DFT results

With BEEF-vdW, we obtain for α-Sm (R-3m) an a-axis length of 3.661 Å and a lattice constant c of 26.408 Å. When it is measured, a = 3.621, c = 26.25 Å. With HSEsol, we obtain for monoclinic TlGaSe2 (C2/c) a calculated smallest direct band-gap energy E_g,dir of 1.87 eV.